DFT (LDA) run on mercury cadmium telluride HgCd5Te6 (space group Cm) finished: ΔH_f = -0.33 eV atom⁻¹
PBE+D3(BJ) run on HgPbSe2 (space group P3m1) finished: electron effective mass = 0.14 m_e
DFT (LDA) run on wurtzite SiGe (space group P63mc), +1% uniaxial strain along [1-100] (remark: without LO-TO splitting) finished: highest Γ-point phonon frequency = 412 1/cm [observed: Si0.5Ge0.5 (diamond-type random alloy, Fd-3m): highest zone-centre phonon 490 cm⁻¹ (film, 300 K, Raman scattering)]
DFT (LDA) run on lithium tantalum niobium oxide Li2TaNbO6 (space group C2) (remark: doubtful: it includes the strain energy of another functional's geometry) finished: ΔH_f = -2.98 eV atom⁻¹
PET-OMat-S (machine-learned potential) run on A15 Nb3Sb, biaxially strained by +1% in the (111) plane finished: cell volume per atom = 19.0 A^3/atom [observed: unstrained Nb3Sb (Pm-3n): volume 18.19 Å³/atom (diffraction)]
LDA+U run on barium copper ruthenium oxide BaCu3Ru4O12 (space group Im-3) finished: density of states N(E) averaged over approximately E_F ± 0.4 eV = 0.788 states/eV per atom, electron spin polarization in an energy window around E_F = 16.48 %, largest local spin magnetic moment μ_spin = 0.342 μB
WC run on gallium sulfide GaS, two-dimensional structure finished: calculated minimum direct energy gap = 2.420 eV
PW91+SOC run on rock-salt ScN (space group Fm-3m) finished: calculated bandgap = 0.00 eV [observed: band gap 0.9 eV]
DFT (r2SCAN) run on Ni3Ag3Al2 intermetallic (space group R3m), pressurized to 20 GPa finished: density of states N(E) averaged over approximately E_F ± 0.2 eV = 0.451 states/eV per atom
HSEsol run on β-Sn3N4, under biaxial strain of -3% in the (0001) plane, other dimensions fixed finished: calculated minimum direct energy gap = 1.658 eV [observed: unstrained Sn3N4 (γ, spinel, Fd-3m): band gap 1.55 eV]
DFT (PBEsol) run on Si3As4 (space group P31c), biaxially strained by -2.4% in the (0001) plane finished: lattice constant a = 9.799 angstrom, lattice parameter c = 7.378 angstrom, ρ = 4.157 g/cm³, mean nearest-neighbour distance = 2.356 angstrom, shortest bond length from As to its first coordination sphere = 2.345 angstrom, longest As bond length in the first coordination shell = 2.427 angstrom
DFT (PBEsol) run on sodium copper magnesium telluride NaCuMgTe2 (space group P-4m2) finished: electron effective mass = 0.12 m_e
HSE06@PBE run on SnSi4C5 (space group P3m1) finished: calculated bandgap = 1.72 eV
LAK run on vanadium carbide VC (space group P63/mmc) finished: density of states N(E) averaged over approximately E_F ± 0.2 eV = 0.664 states/eV per atom, average band velocity magnitude at E_F = 3.786 10⁵ m/s
DFT (r2SCAN) run on Fe5CoPtNi intermetallic (space group P4/mmm) finished: magnetic moment per atom = 2.10 Bohr magnetons per atom
DFT (LDA) run on scandium vanadium germanide ScVGe4 (space group F222), under biaxial strain of +1% in the (010) plane, other dimensions fixed finished: density of states N(E) averaged over approximately E_F ± 0.2 eV = 0.475 states/eV per atom
EAM (force field) run on Zr2AgNi intermetallic (space group P4/mmm) (remark: doubtful: it relaxed to a cell whose proportions differ from the given one's by over 8%) finished: bulk modulus = 118 GPa
GFN1-xTB (tight binding) run on molybdenum rhenium sulfide Mo3ReS8 (space group Imm2) (remark: doubtful: it relaxed to a cell whose proportions differ from the given one's by over 8%) finished: minimum optical phonon frequency ω_min at the Γ point (imaginary modes negative) = 18.35 1/cm
rev-vdW-DF2 run on Mo2SeTe3 (space group P3m1) finished: ρ = 7.524 g/cm³, mean nearest-neighbour distance = 2.672 angstrom, lattice constant a = 3.476 angstrom, lattice parameter c = 13.79 angstrom, average nearest-neighbor distance at the 6-coordinate Mo site = 2.685 angstrom
DFT (PBE) run on MoAl2 intermetallic (space group P4/mmm), biaxially strained by -0.75% in the (001) plane finished: density of states N(E) averaged over approximately E_F ± 0.2 eV = 0.502 states/eV per atom, average band velocity magnitude at E_F = 4.277 10⁵ m/s, strain energy = 1.360 meV/atom, mean in-plane stress (negative in compression) = -1.476 GPa
MACE-MPA-0 (machine-learned potential) run on Hf4AuAgAl6 intermetallic (space group C2/m) finished: cell volume per atom = 17.6 A^3/atom
DFT (r2SCAN) run on Hf5C3Al2 (space group C2/m), at 3 GPa finished: density of states N(E) averaged over approximately E_F ± 0.2 eV = 0.215 states/eV per atom
DFT (LDA) run on InGaSbAs (space group Cm) finished: ΔH_f = -0.16 eV atom⁻¹
DFT (PBE) run on gadolinium aluminum carbide Gd3AlC (space group Pm-3m), under biaxial strain of +1% in the (001) plane, other dimensions fixed finished: mean nearest-neighbour distance = 2.687 angstrom, shortest bond length from C to its first coordination sphere = 2.469 angstrom, longest C bond length in the first coordination shell = 2.494 angstrom
PET-OMat-S (machine-learned potential) run on titanium manganese silicide TiMnSi2 (space group P21), +1% strain applied along the [001] axis finished: cell volume per atom = 13.4 A^3/atom
rVV10 run on SnGeS2Te2 (space group Pm), pressurized to 1.5 GPa finished: calculated bandgap = 0.00 eV
PBE+D3(BJ) run on hafnium zirconium chloride HfZrCl8 (space group P2) finished: minimum optical phonon frequency ω_min at the Γ point (imaginary modes negative) = 40.65 1/cm, average ε_∞ = 3.307, direction-averaged n(0) = 1.819
DFT (LDA) run on GeSi2 (space group Cm) finished: cell volume per atom = 20.2 A^3/atom
DFT (PBEsol) run on Ga2AlNAs2 (space group P3m1) finished: cell volume per atom = 18.3 A^3/atom
GW (G0W0@PBE) run on wurtzite ZnS (space group P63mc) finished: calculated bandgap = 3.22 eV [observed: band gap 3.91 eV (2H, 2 K, gap at Gamma)]
DFT (PBEsol) run on Sn4S5Se3 (space group Cm) finished: lattice constant a = 12.76 angstrom, b lattice parameter = 7.551 angstrom, lattice parameter c = 7.375 angstrom, ρ = 4.951 g/cm³, mean nearest-neighbour distance = 2.608 angstrom, lattice angle β of the conventional cell = 124.6 deg
SevenNet-0 (machine-learned potential) run on ScInAl2O6 (space group P-3m1), +1% uniaxial strain along [11-20] finished: cell volume per atom = 11.0 A^3/atom